First-principles data

compound, space group, theory, remark, result, observed
Mo3Nb2HfN6, "P-62m, #189", PET-OMat-S (machine-learned potential), -, Voigt–Reuss–Hill shear modulus 186.1 GPa; Hill Young's modulus EH 468.2 GPa; maximum phonon frequency at Γ (simulation cell) 599.2 cm^-1; NbMoN2–HfMoN2 mixing energy (P-6m2 endmembers as reference) -17.90 meV/atom; Poisson's ratio (Hill) 0.258; longitudinal sound velocity vl (polycrystalline) 7.751 km/s, -
ordered Cd0.5Zn0.5O, "Cmmm, #65", MACE-MPA-0 (machine-learned potential), -, Voigt–Reuss–Hill shear modulus 23.65 GPa; Hill Young's modulus EH 65.82 GPa, -
Ga4In2P3As3, "P1, #1", PET-OMat-S (machine-learned potential), -, Voigt–Reuss–Hill shear modulus 36.08 GPa; Hill Young's modulus EH 90.43 GPa; Poisson's ratio (Hill) 0.253; Vickers hardness HV from an empirical formula 5.449 GPa; longitudinal sound velocity vl (polycrystalline) 4.794 km/s; polycrystalline transverse sound velocity 2.756 km/s, -
AlAgSb4O12, "P2/m, #10", SevenNet-l3i5 (machine-learned potential), -, Voigt–Reuss–Hill shear modulus 45.18 GPa; Hill Young's modulus EH 121.0 GPa, -
InSc2GaO6, "R3, #146", DFT (PBEsol), -, Voigt–Reuss–Hill shear modulus 73.67 GPa; Hill Young's modulus EH 195.2 GPa; C11 309.2 GPa; C12 162.1 GPa; C13 123.2 GPa; C33 252.3 GPa, -
Si5C3Ge2, "C2, #5", PET-MAD-S 1.6 (machine-learned potential), -, Voigt–Reuss–Hill shear modulus 106.6 GPa; Hill Young's modulus EH 255.2 GPa; Poisson's ratio (Hill) 0.197; Vickers hardness HV from an empirical formula 16.10 GPa; longitudinal sound velocity vl (polycrystalline) 8.559 km/s; polycrystalline transverse sound velocity 5.258 km/s, -
Mg2Na4Se3S, "Fmm2, #42", MACE-MPA-0 (machine-learned potential), -, Voigt–Reuss–Hill shear modulus 11.80 GPa; Hill Young's modulus EH 30.66 GPa; maximum phonon frequency at Γ (simulation cell) 277.5 cm^-1; Na2MgSe2–Na2MgS2 mixing energy (P-4m2 endmembers as reference) 1.845 meV/atom; Poisson's ratio (Hill) 0.300; longitudinal sound velocity vl (polycrystalline) 4.129 km/s, -
TiMoN2, P-6, PET-OMat-S (machine-learned potential), -, Voigt–Reuss–Hill shear modulus 134.3 GPa; Hill Young's modulus EH 348.0 GPa; C11 436.3 GPa; C12 224.1 GPa; C13 164.8 GPa; C33 580.7 GPa, -
Au2RbCs5Ge8, "Pm, #6", MACE-MPA-0 (machine-learned potential), -, Voigt–Reuss–Hill shear modulus 6.65 GPa; Hill Young's modulus EH 17.46 GPa; maximum phonon frequency at Γ (simulation cell) 231.7 cm^-1; Rb3AuGe4–Cs3AuGe4 mixing energy (Pmmn endmembers as reference) 2.598 meV/atom; Poisson's ratio (Hill) 0.312; longitudinal sound velocity vl (polycrystalline) 2.253 km/s, -
chalcopyrite copper indium diselenide, -, DFT-LDA, doubtful, Voigt–Reuss–Hill shear modulus 23.94 GPa; Hill Young's modulus EH 64.32 GPa; C11 87.26 GPa; C12 58.67 GPa; C13 58.95 GPa; C33 87.59 GPa, "shear modulus 21.81 GPa (polycrystal, 295 K, from pulse-echo speeds of sound), Young's modulus 68.8 GPa (chalcopyrite, ultrasound)"
Ge2SnSiO8, "P1, #1", DFT (PBEsol), -, Voigt–Reuss–Hill shear modulus 16.20 GPa; Hill Young's modulus EH 39.89 GPa; maximum phonon frequency at Γ (simulation cell) 1007 cm^-1; Poisson's ratio (Hill) 0.232; longitudinal sound velocity vl (polycrystalline) 3.697 km/s; polycrystalline transverse sound velocity 2.185 km/s, -
AlGaInP3, "P3m1, #156", PET-OMat-S (machine-learned potential), -, Voigt–Reuss–Hill shear modulus 40.18 GPa; Hill Young's modulus EH 101.4 GPa; C11 128.6 GPa; C12 42.88 GPa; C13 36.96 GPa; C33 147.8 GPa, -
Al3In3P3SbAs2, "P31m, #157", PET-OMat-S (machine-learned potential), -, Voigt–Reuss–Hill shear modulus 30.65 GPa; Hill Young's modulus EH 78.09 GPa; maximum phonon frequency at Γ (simulation cell) 348.8 cm^-1; InAlPAs–InAlPSb mixing energy (P3m1 endmembers as reference) 1.688 meV/atom, -
Ti3NbC4, "R-3m, #166", PET-MAD-S 1.6 (machine-learned potential), -, Voigt–Reuss–Hill shear modulus 176.8 GPa; Hill Young's modulus EH 428.3 GPa; C11 481.1 GPa; C12 126.2 GPa; C13 140.4 GPa; C33 447.8 GPa, "Ti0.75Nb0.25C (alloy, Fm-3m): Young's modulus 497 GPa (nanoindentation)"
NiMgF4, "Cmmm, #65", DFT (PBE), -, Voigt–Reuss–Hill shear modulus 43.78 GPa; Hill Young's modulus EH 114.3 GPa; largest single-site spin moment (m_max) 1.679 μ_B, -
WMo2Si6, C222, DFT (PBE), doubtful, Voigt–Reuss–Hill shear modulus 149.1 GPa; Hill Young's modulus EH 362.1 GPa; Poisson's ratio (Hill) 0.214; longitudinal sound velocity vl (polycrystalline) 7.449 km/s; polycrystalline transverse sound velocity 4.494 km/s; Debye characteristic temperature from elastic data 619.8 K, -
ordered Cd0.25Hg0.75S, "P-43m, #215", DFT (PBEsol), doubtful, Voigt–Reuss–Hill shear modulus 13.87 GPa; Hill Young's modulus EH 38.67 GPa; Poisson's ratio (Hill) 0.394; longitudinal sound velocity vl (polycrystalline) 3.387 km/s; polycrystalline transverse sound velocity 1.418 km/s; Debye characteristic temperature from elastic data 162.6 K, -
Co2FeSi6, "P-3m1, #164", PET-OMat-S (machine-learned potential), -, Voigt–Reuss–Hill shear modulus 68.89 GPa; Hill Young's modulus EH 178.1 GPa; C11 243.1 GPa; C12 95.33 GPa; C13 89.42 GPa; C33 253.2 GPa, -
CoFe2Mn, "P2/m, #10", MEAM (force field), -, Voigt–Reuss–Hill shear modulus 66.93 GPa; Hill Young's modulus EH 178.7 GPa, -
ScInN2, I41/amd, DFT (PBEsol), -, Voigt–Reuss–Hill shear modulus 114.2 GPa; Hill Young's modulus EH 286.5 GPa; C11 310.3 GPa; C12 124.4 GPa, -
NaY2CuS4, Cmcm, PET-OMAD-S (machine-learned potential), -, Voigt–Reuss–Hill shear modulus 32.72 GPa; Hill Young's modulus EH 82.58 GPa; maximum phonon frequency at Γ (simulation cell) 335.6 cm^-1, -
Si6Sn5Ge, "Cm, #8", GFN1-xTB (tight binding), -, Voigt–Reuss–Hill shear modulus 25.48 GPa; Hill Young's modulus EH 68.32 GPa; maximum phonon frequency at Γ (simulation cell) 477.4 cm^-1; SiGe–SiSn mixing energy (Cm endmembers as reference) -82.91 meV/atom; Poisson's ratio (Hill) 0.341; Vickers hardness HV from an empirical formula 3.847 GPa, -
Al6Sb5P, "Cm, #8", MACE-MPA-0+D3(BJ) (machine-learned potential), -, Voigt–Reuss–Hill shear modulus 27.20 GPa; Hill Young's modulus EH 71.36 GPa; maximum phonon frequency at Γ (simulation cell) 377.9 cm^-1; AlP–AlSb mixing energy (F-43m endmembers as reference) 28.00 meV/atom; Poisson's ratio (Hill) 0.312; Vickers hardness HV from an empirical formula 4.107 GPa, -
AlInO3, "R32, #155", DFT (PBEsol), -, Voigt–Reuss–Hill shear modulus 90.14 GPa; Hill Young's modulus EH 235.3 GPa; C11 355.3 GPa; C12 169.8 GPa; C13 121.3 GPa; C33 293.7 GPa, -
Ce3ZrO8, Pm-3m, DFT (PBE), -, Voigt–Reuss–Hill shear modulus 75.45 GPa; Hill Young's modulus EH 199.6 GPa; maximum phonon frequency at Γ (simulation cell) 585.7 cm^-1; Poisson's ratio (Hill) 0.323; longitudinal sound velocity vl (polycrystalline) 6.500 km/s; polycrystalline transverse sound velocity 3.325 km/s, -
CoTi, "P4/mmm, #123", DFT (PBEsol), doubtful, Voigt–Reuss–Hill shear modulus 53.54 GPa; Hill Young's modulus EH 146.2 GPa; Poisson's ratio (Hill) 0.365; longitudinal sound velocity vl (polycrystalline) 5.994 km/s; polycrystalline transverse sound velocity 2.762 km/s; Debye characteristic temperature from elastic data 397.8 K, "CoTi (Pm-3m): shear modulus 54 GPa, Young's modulus 143 GPa, Debye temperature 400 K (from elastic constants, quoted from Siethoff)"
Au7W, "Im-3m, #229", EAM (force field), -, Voigt–Reuss–Hill shear modulus 24.64 GPa; Hill Young's modulus EH 70.56 GPa; C11 178.4 GPa; C12 169.0 GPa; C44 61.49 GPa; maximum phonon frequency at Γ (simulation cell) 134.9 cm^-1, -
Cu5Ni2, "C2/m, #12", EAM (force field), -, Voigt–Reuss–Hill shear modulus 56.84 GPa; Hill Young's modulus EH 151.2 GPa, -
In4Na3KTe8, "P422, #89", PET-OMAD-S (machine-learned potential), -, Voigt–Reuss–Hill shear modulus 9.40 GPa; Hill Young's modulus EH 24.51 GPa; maximum phonon frequency at Γ (simulation cell) 189.4 cm^-1; KInTe2–NaInTe2 mixing energy (I4/mcm endmembers as reference) 3.214 meV/atom; Poisson's ratio (Hill) 0.304; longitudinal sound velocity vl (polycrystalline) 2.495 km/s, -
In6Se3Te2S, "Cm, #8", PBE+D3(BJ), -, Voigt–Reuss–Hill shear modulus 13.82 GPa; Hill Young's modulus EH 35.09 GPa; maximum phonon frequency at Γ (simulation cell) 273.0 cm^-1; In2SeS–In2SeTe mixing energy (R3m endmembers as reference) -3.649 meV/atom, -
TiHfPbCaO6, "Pm, #6", SevenNet-0+D3(BJ) (machine-learned potential), -, Voigt–Reuss–Hill shear modulus 48.04 GPa; Hill Young's modulus EH 126.2 GPa; maximum phonon frequency at Γ (simulation cell) 760.1 cm^-1; Poisson's ratio (Hill) 0.313; longitudinal sound velocity vl (polycrystalline) 4.972 km/s; polycrystalline transverse sound velocity 2.593 km/s, -
InGaSSe, R3m, MACE-MPA-0+D3(BJ) (machine-learned potential), -, Voigt–Reuss–Hill shear modulus 19.23 GPa; Hill Young's modulus EH 48.34 GPa; C11 74.00 GPa; C12 29.12 GPa; C13 10.92 GPa; C33 56.23 GPa, -